crystal; space group; system; method; remark; result; measured
In₂N₄ScY; P2/m; -; PBEsol; -; average volume per atom 12.6 Å³/atom; -
LuAgOSe; P4/nmm; -; rMS-RPBEl; doubtful; directional harmonic mean hole mass ⟨1/mh*⟩⁻¹ 0.405 m_e; -
NbAsP; C2/m; -; r2SCAN; -; calculated Eg 0.00 eV; -
ZrNbAs; I4/mmm; +1.6% biaxial strain in the (001) plane; HSE06; -; wavenumber of the lowest-lying optical phonon at the Brillouin zone centre (negative if imaginary) 113.7 cm-1; -
ordered Sc₀.₅In₀.₅N; P4/nmm; -0.75% biaxial strain parallel to (001); TPSSh; -; calculated Eg (direct) 1.339 eV; -
C₂N₂NiSSe; Cm; uniaxial ε_[010] = +3%, ε⊥ = 0; HISS; -; net magnetization 0.29 μB/atom; -
Au₂Sn₂Sr; I4/mmm; -; r2SCAN; -; bulk resistivity at room temperature 19.7 μΩ cm; -
ordered In₀.₇₅Ga₀.₂₅P₀.₇₅As₀.₂₅; Amm2; +3% (001) biaxial strain, out-of-plane dimension fixed; LDA; -; "strain energy 20.03 meV per atom; avg. in-plane stress (+ = tension) 4.094 GPa"; -
AuSn₂; Pnnm; +4.5% biaxial strain parallel to (010); PBEsol; doubtful; strain energy 9.619 meV per atom; -
AlCu; Cmcm; on the lattice of SnCu; mBEEF; -; "electronic DOS in a window of about ±0.2 eV centered on the Fermi energy 0.419 states/eV per atom; average vF 10.41 10⁵ m/s"; -
Al₃Rh; P6₃/mmc; -; HSE06; -; "elastic stiffness coefficient c33 327.2 GPa; elastic stiffness coefficient c44 57.72 GPa; Poisson's ratio (Voigt–Reuss–Hill average) 0.311; polycrystalline longitudinal elastic wave velocity vl 6.832 km/s; polycrystalline transverse sound velocity 3.581 km/s; θD from elastic constants 482.6 K"; -
ordered Ba₃Sn₀.₅Ge₁.₅Pb; C2; -; r2SCAN; -; "electronic DOS in a window of about ±0.4 eV centered on the Fermi energy 0.397 states/eV per atom; maximum phonon frequency at Γ (simulation cell) 154.5 cm-1; mixing enthalpy with respect to Amm2 Ba₂SnGe and Amm2 Ba₂PbGe -0.034 meV per atom"; -
Ag₂MgSe₄Sn; P4̄2m; ε_[001] = +1.5%, uniaxial; LDA; -; electronic DOS in a window of about ±0.2 eV centered on the Fermi energy 0.130 states/eV per atom; -
ordered Mo₀.₇₅W₀.₂₅N₂; P6̄m2; -; RPA@r2SCAN; -; mixing enthalpy with respect to P6̄m2 MoN₂ and P6̄m2 WN₂ -1.838 meV per atom; -
ordered Ba₂Si₀.₅Ge₀.₅Te₂Se₂; Pm; -; MACE-MPA-0 (machine-learned potential); -; formation energy per atom -1.21 eV atom⁻¹; -
Ag₂GeHgS₃Te; Cm; -; r2SCAN+D3(BJ); -; average volume per atom 24.4 Å³/atom; -
hexagonal close-packed Mg; -; uniaxial ε_[112̄0] = -3.6%, ε⊥ = 0; HSE06; -; calculated Eg 0.00 eV; unstrained Mg (P63/mmc): band gap = 0 eV (a metal, no gap)
Ag2Al5; C2/m; -; r2SCAN; -; average distance from the Ag site to its 12 nearest neighbors 2.861 Å; -
MgSSeSr; R3m; -; PET-OMat-S+D3(BJ) (machine-learned potential); -; average volume per atom 23.1 Å³/atom; -
Bi₂O₆Sr; P3̄1m; +3% biaxial strain parallel to (101̄0); SCAN+rVV10; -; calculated Eg 1.56 eV; unstrained Bi2O6Sr (P-31m): optical gap = 1.93 eV (diffuse reflectance)
BaILuO₆; P312; +3% biaxial strain parallel to (0001); r2SCAN; -; average volume per atom 17.0 Å³/atom; -
ordered Hf₀.₅Ti₀.₅O₂; I4₁md; ε_[001] = +1.2%, uniaxial; PET-OMat-S+D3(BJ) (machine-learned potential); -; average volume per atom 11.6 Å³/atom; -
CsCl-type MnRh; -; -; HSE12s; doubtful; average volume per atom 14.9 Å³/atom; volume = 14.10 Å³/atom (diffraction)
Cd₆HgSe₃Te₄; R3m; -; HSE06; -; average volume per atom 32.6 Å³/atom; -